Ca(H2PO4)2·H2O (P-1): calculated and measured properties

Density. Calculations give 2.29 g/cm³ with r2SCAN+rVV10 and 2.28 g/cm³ with HSE06+D3. Experiment gives 2.22 g/cm³ (triclinic, 289 K), 2.2 g/cm³ (298 K), 2.23 g/cm³ (triclinic) and 2.231 g/cm³ (single crystal, 298 K, calculated from unit cell, X-ray).

Formation energy. Calculations give -1.944 eV/atom with r2SCAN+rVV10 and -1.909 eV/atom with HSE06+D3. Measurements give -3409.7 kJ/mol for Ca(H2PO4)2(H2O), or -1.9633 eV/atom (formation enthalpy, single crystal, 298 K), -3437.2 kJ/mol for Ca(H2PO4)2(H2O), or -1.9791 eV/atom (formation enthalpy, 298 K) and -3418 kJ/mol for Ca(H2PO4)2(H2O), or -1.968 eV/atom (formation enthalpy, 298 K).

Volume. Calculations give 10.22 Å³/atom with HSE06+D3 and 10.18 Å³/atom with r2SCAN+rVV10. Experiment gives 10.47 Å³/atom (diffraction).